Calculated properties

* BiSb3Se2TeS3 (Cm, monoclinic): PBE+D3(BJ) ΔH_mix relative to BiSb3Se2Te4 (Cm) and BiSb3Se2S4 (Cm) 37.48 meV atom⁻¹
* cubic GeTe (Fm-3m), neutral Te vacancy, 32-atom cell: PBEsol average nearest-neighbor outward relaxation at the defect site -0.045 Å, maximum host-atom displacement Δr_max 0.045 Å
* MnFeNi2 (I-4m2, tetragonal), (100) surface plane, t_film = 3.5 Å: PBEsol (remark: not the ground state) density of states within about 0.2 eV of the Fermi energy 1.191 states/eV per atom, spin polarization ratio near the Fermi energy -70.58 %, largest on-site spin moment 3.740 Bohr magnetons
* NaLiNb2O6 (R3, rhombohedral), N substitutional on O (N_O) (3-fold site), 1 out of 24: r2SCANh computed HOMO-LUMO gap 1.913 eV, net spin magnetic moment per cell 1 Bohr magnetons, largest on-site spin moment 0.631 Bohr magnetons
* SnGe2N4 (P21/m, monoclinic): PBE (remark: without LO-TO splitting) maximum zone-center phonon frequency (no LO-TO splitting) 869 1/cm
* CdSb (Pbca), (010) surface, 8.3 Å film: LDA EA 4.01 eV
* W2MoSi6 (C222, orthorhombic): PBEsol atomic volume 13.3 Å3/atom
* L12-ordered Fe3Pt: PBE density of states within about 0.2 eV of the Fermi energy 1.120 states/eV per atom, mean Fermi velocity ⟨vF⟩ 3.084 10⁵ m/s, spin polarization ratio near the Fermi energy -62.64 %, largest on-site spin moment 2.727 Bohr magnetons [experiment: ordered moment 2.7 μB (for Fe)]
* MgSc (R-3m, rhombohedral), neutral Mg vacancy (V_Mg), 32-atom supercell, Sc-rich conditions: PBE (remark: doubtful: it includes the strain energy of another functional's geometry) defect formation enthalpy ΔHf 1.67 eV
* Zr2NbCN2 (Imm2), (010) surface, 6.8 Å film: r2SCAN average distance from each atom to its closest neighbor 2.199 Å, slab thickness d between the centres of the outermost atoms 4.731 Å, shortest interatomic distance 2.055 Å
* PdNiGe2 (Pmn21, orthorhombic): PBEsol atomic volume 14.5 Å3/atom
* In2GaAsSb2 (Imm2, orthorhombic), (010) surface plane, t_film = 6.6 Å: PBEsol computed bandgap 0.00 eV
* SiWO4 (P-4m2, tetragonal): RPBE density of states within about 0.4 eV of the Fermi energy 0.383 states/eV per atom
* monoclinic Ga2O3, (100) surface plane, t_film = 11.9 Å: HSE06@PBE EA 4.44 eV [experiment: electron affinity 4 eV (single crystal, (100) face, photoemission spectroscopy)]
* B2 AlRu (Pm-3m, cubic), (110) surface plane, t_film = 6.3 Å: BLYP E_vac − EF 4.35 eV
* HfPtS2Te2 (Pm, monoclinic), two-dimensional structure, 2-layer-thick film: rev-vdW-DF2 (remark: doubtful) E_vac − EF 5.51 eV
* Ga3NPAs (P3m1, trigonal): SevenNet-l3i5 (machine-learned potential) B0 81 GPa
* Al2Ru (Fm-3m, cubic), (110) surface plane, t_film = 4.1 Å: LDA E_vac − EF 4.50 eV
* TaW (Pm-3m), (110) surface, 11.5 Å film: MACE-MPA-0 (machine-learned potential) γ_surf 2.96 J/m^2
* Ge3As4 (P-43m, cubic), neutral Ge vacancy (V_Ge), supercell size: 28 atoms: PBE0@PBE computed largest spacing between adjacent energy levels near the Fermi level 1.314 eV, computed HOMO-LUMO gap 1.314 eV
* TiMoS4 (Cm): LDA computed bandgap 0.00 eV
* Pt2Mo-type VNi2, (001) surface plane, t_film = 3.8 Å: r2SCAN+rVV10 (remark: doubtful: it includes the strain energy of another functional's geometry) γ_surf 3.29 J/m^2
* MnRhP4 (P2/m, monoclinic), (110) surface plane, t_film = 9.7 Å: LDA average distance from each atom to its closest neighbor 2.206 Å, slab thickness d between the centres of the outermost atoms 7.968 Å, shortest interatomic distance 2.148 Å
* ZnSiO3 (Cm, monoclinic): PBEsol unit cell dimension a 11.96 Å, b lattice parameter 2.805 Å, c 6.197 Å, D_calc 4.731 g/cm^3, average distance from each atom to its closest neighbor 1.739 Å, angle β between the conventional lattice vectors a and c 107.3 ° [experiment: ZnSiO3 (amorphous): density 3.86 g/cm³ (glass)]
* CaHfSi2 (Amm2), (010) surface, 4.0 Å film: MACE-MPA-0 (machine-learned potential) γ_surf 1.30 J/m^2
* double perovskite Ba2CaIrO6, K substitutional on Ba (K_Ba), 1 out of 6: SevenNet-0 (machine-learned potential) substitution energy E_sub 3.37 eV
* face-centered cubic Cu: LDA ν (Hill average) 0.341, polycrystalline longitudinal elastic wave velocity vl 5.524 km s⁻¹, speed of sound (shear waves, polycrystal) 2.713 km s⁻¹, ΘD (elastic) 410.1 K [experiment: Poisson's ratio 0.34 (polycrystal, 295 K), longitudinal speed of sound 4600 m/s (293 K), transverse speed of sound 2.27 km/s (approximate), Debye temperature 347 K (compiled low-temperature limit)]
* TiCrO4 (Pmn21, orthorhombic), (100) surface plane, t_film = 5.8 Å: PET-OMat-S (machine-learned potential) γ_surf 0.86 J/m^2
* Mg17InAl3Sn3 (C2, monoclinic): PBE density of states within about 0.4 eV of the Fermi energy 0.426 states/eV per atom
* Nb2AsP (Pmm2, orthorhombic): optB88-vdW computed bandgap 0.00 eV
* W6Cr7 (R-3m): PBE density of states within about 0.4 eV of the Fermi energy 1.064 states/eV per atom, polycrystalline shear modulus in the Voigt-Reuss-Hill approximation 101.8 GPa, Hill Young's modulus EH 272.6 GPa, elastic stiffness c11 423.1 GPa, elastic stiffness c12 242.9 GPa, elastic stiffness c13 186.1 GPa
* CdZnO2 (P3m1, trigonal), (11-20) surface plane, t_film = 5.2 Å: PBEsol IP 5.90 eV